Computed values

Q: What does r²SCAN give for cubic antiperovskite Na3TeH?
A: The a is 4.721 Å, the D_calc is 3.119 g/cc and the mean distance to the closest neighbouring atom is 2.556 Å.
As measured, it has a = 4.763 Å (cubic antiperovskite, 300 K, synchrotron powder XRD).

Task: estimate the GGA-PBEsol result for ScAsSe3 in #11.
Answer: mean bond length between the As site and its 6 nearest neighbours 2.712 Å

Task: estimate the r²SCAN result for SrMg2PAs in #8.
Answer: average ε∞ 7.123 and long-wavelength index of refraction (isotropic average) 2.669

Task: estimate the r²SCAN result for Ac2NOBr in #156.
Answer: average volume per atom 24.7 A^3/atom